First-principles data

trigonal Co2Ga3 (P-3m1, #164), -1% uniaxial strain parallel to [0001] by DFT (r2SCAN) => volume 13.3 Å³/atom
rhombohedral CrCl3 by r2SCAN+rVV10 => largest spin moment on one atom 2.955 μB; vs measured: ordered moment 2.86 μB (for Cr, at 5.5 K, by neutron diffraction, on a single crystal)
tetragonal Sc4RuAg3 (P4/mmm, #123) by DFT-PBEsol => lowest optical phonon at the zone centre (negative if imaginary) 62.41 cm⁻¹
orthorhombic PbHg3STe3 (Pmm2, #25) by WC (remark: doubtful: it includes the strain energy of another functional's geometry) => energy of formation -0.15 eV/atom
orthorhombic RhNiAgIn3 (Amm2, #38), biaxial ε_∥ = +2%, (001) plane by BEEF-vdW => volume 18.4 Å³/atom
trigonal Ag4CuIn3 (P3m1, #156) by hybrid DFT (HSE06) => calculated band gap 0.00 eV
tetragonal CaLa5S8 (I-4, #82) by TM => calculated band gap 0.00 eV
KCoGaF6 (P312) by DFT (r2SCAN) => energy of formation -2.71 eV/atom
cubic VPb (P2_13, #198) by hybrid DFT (HSE06) (remark: without LO-TO splitting) => top optical phonon 263 cm-1
NdNb2Al4 (I4/mmm) by PET-OMat-S (machine-learned potential) => volume 19.2 Å³/atom
tetragonal Pb2Ca2SbBiSe (I4mm, #107) by PET-MAD-S 1.6 (machine-learned potential) => volume 33.9 Å³/atom
orthorhombic BaYLiSe3 (Cmcm, #63) by DFT (r2SCAN) => density 4.888 g/cm³, mean distance to the nearest neighbour 2.696 Å, lattice constant a 4.253 Å, lattice constant b 14.03 Å, lattice constant c 10.71 Å, mean distance from the Li site to its 4 nearest neighbours 2.517 Å
tetragonal BaSrTi2Sn4O12 (I4mm, #107), biaxial ε_∥ = +2%, (001) plane by GW (G0W0 from HSE06) => calculated smallest direct gap 3.515 eV
tetragonal Lu2Cu2S5 (P4_2/m, #84), constrained to the La2Cu2S5 lattice by DFT (r2SCAN) => density of states within about 0.4 eV of the Fermi level 0.335 states/eV per atom
trigonal IrCu4Ag (P3m1, #156), +2% uniaxial strain parallel to [11-20] by BEEF-vdW (remark: doubtful: the average over energy may be far from the value at the Fermi level itself, and can even change the other way) => density of states within about 0.2 eV of the Fermi level 0.564 states/eV per atom
trigonal NaCa3Ta2O9 (P-3m1, #164) by DFT (r2SCAN) => energy of formation -2.81 eV/atom